* RbFeO2 (space group I-42d): r²SCAN largest atomic moment 3.49 μB, magnetisation 0.00 T, lead of parallel spins over the best other order -464 meV per magnetic atom; vs experiment: RbFeO2 (Pbca): ordered moment = 3.925 μB (for Fe, neutron powder diffraction)